{"compound": "Cs2PdCl4", "space_group": "P4/mmm", "system": "neutral Pd vacancy, 28-atom cell, from the pure elements", "method": "DFT-PBE", "formation energy [eV]": 3.45}
{"compound": "In2Ga2AlPAs4", "space_group": "Cm", "method": "LAK", "remark": "doubtful: it includes the strain energy of another functional's geometry", "formation energy [eV/atom]": -0.48}
{"compound": "ilmenite-type MgO3Sn", "space_group": "R-3", "system": "(0001) surface plane, 4.7 Å film", "method": "DFT-PBEsol", "electron affinity (EA) [eV]": 2.47}
{"compound": "ordered Ga0.5Al0.5As0.5Sb0.5", "space_group": "R3m", "method": "DFT-PBE", "volume [Å³ per atom]": 27.0}
{"compound": "Ca2Cl3Br", "space_group": "P-6m2", "system": "(11-20) surface, 4.7 Å film", "method": "PBE0@PBE", "calculated minimum direct band gap [eV]": 6.723}
{"compound": "Si4TaTi", "space_group": "P2/c", "method": "DFT-PBE", "density of states within about 0.4 eV of the Fermi energy [states/eV per atom]": 0.283}
{"compound": "Cu2FN", "space_group": "P-4m2", "system": "neutral N vacancy (VN), 32-atom cell", "method": "DFT-PBEsol", "density of states within about 0.4 eV of the Fermi energy [states/eV per atom]": 0.360}
{"compound": "stishovite (O2Si)", "space_group": "P42/mnm", "system": "Hf on the Si site (HfSi), 1 in 8", "method": "HSE03", "calculated widest DOS gap near the Fermi level EF [eV]": 5.576, "calculated energy of the lowest unoccupied state relative to the highest occupied state [eV]": 5.576, "experimental value": "undoped O2Si (P42/mnm): optical gap = 8.75 eV (single crystal, 290 K, optical absorption threshold)"}
{"compound": "CN2Nb2W", "space_group": "Amm2", "system": "(010) surface plane, 4.4 Å film", "method": "SevenNet-l3i5 (machine-learned potential)", "specific surface energy [J/m²]": 2.34}
{"compound": "ordered Hf0.25Zr0.5Ti0.25N", "space_group": "R3m", "system": "neutral Hf vacancy (VHf), 32-atom cell, from the pure elements", "method": "DFT-PBEsol", "formation energy [eV]": 3.42}
{"compound": "B2 MnNi", "space_group": "Pm-3m", "method": "WC", "density of states within about 0.4 eV of the Fermi energy [states/eV per atom]": 0.750, "degree of spin polarisation around EF [%]": -42.12, "highest spin magnetic moment among all atomic sites [Bohr magnetons]": 3.356}
{"compound": "KO6ScSn2", "space_group": "Pmm2", "method": "PW91", "calculated band gap [eV]": 1.57}
{"compound": "ordered Hf0.5Zr0.5S2", "space_group": "C2/m", "system": "sheet, 2 layers", "method": "PBE+D3(BJ)", "electron affinity (EA) [eV]": 5.31}
{"compound": "ordered CdS0.25Se0.75", "space_group": "R3m", "system": "Bi on the Cd site (BiCd) (site 2 of 4), 1 in 16", "method": "DFT-PBEsol", "cell length a [Å]": 4.300, "lattice constant c [Å]": 41.69, "average of the 4 shortest interatomic distances from the doping site [Å]": 2.801, "change in cell volume per atom [%]": 1.737}
{"compound": "In4O3Te3", "space_group": "Cm", "system": "(010) surface plane, 4.2 Å film", "method": "DFT-PBEsol", "ionization potential (IP) [eV]": 5.65}
{"compound": "NTa", "space_group": "P63/mmc", "system": "(10-10) surface plane, 7.6 Å film", "method": "DFT-PBE", "specific surface energy [J/m²]": 2.16}
{"compound": "β-Si3N4", "space_group": "P63/m", "system": "S substituting for N (site 1 of 2), 1 in 24", "method": "r2SCAN+rVV10", "substitutional energy [eV]": 6.10}
{"compound": "Li3Sb", "space_group": "Fm-3m", "system": "(110) surface, 9.3 Å film", "method": "DFT-PBEsol", "electron affinity (EA) [eV]": 2.93, "experimental value": "Li3Sb (hexagonal, P63/mmc): electron affinity = 2.9 eV (n-type)"}
{"compound": "chalcopyrite AgInTe2", "method": "WC", "remark": "doubtful: the gap is so narrow that the bands may be crossed or inverted", "calculated minimum direct band gap [eV]": 0.029, "experimental value": "smallest direct gap = 1.12 eV (300 K, absorption)"}
{"compound": "ordered PbS0.5Se0.5", "space_group": "P4/mmm", "system": "(110) surface plane, 6.0 Å film", "method": "DFT-r2SCAN", "ionization potential (IP) [eV]": 4.60}
{"compound": "CsO6Os2", "space_group": "I41/amd", "system": "H on the O site (HO), 1 in 24", "method": "DFT-PBE", "density of states within about 0.4 eV of the Fermi energy [states/eV per atom]": 0.548}
{"compound": "Ag2LaNaZn2", "space_group": "Cm", "system": "(010) surface plane, 7.0 Å film", "method": "DFT-PBEsol", "E_vac − EF [eV]": 3.41}
{"compound": "Ga3Mg2O8Sc", "space_group": "Cm", "system": "Pb on the Ga site (PbGa) (site 3 of 3), 1 in 6", "method": "DFT-PBE", "calculated widest DOS gap near the Fermi level EF [eV]": 1.152, "calculated energy of the lowest unoccupied state relative to the highest occupied state [eV]": 0.000}
{"compound": "SnPtS4", "space_group": "C2/m", "system": "sheet, 1 layer", "method": "HSE06@PBE", "calculated minimum direct band gap [eV]": 2.576}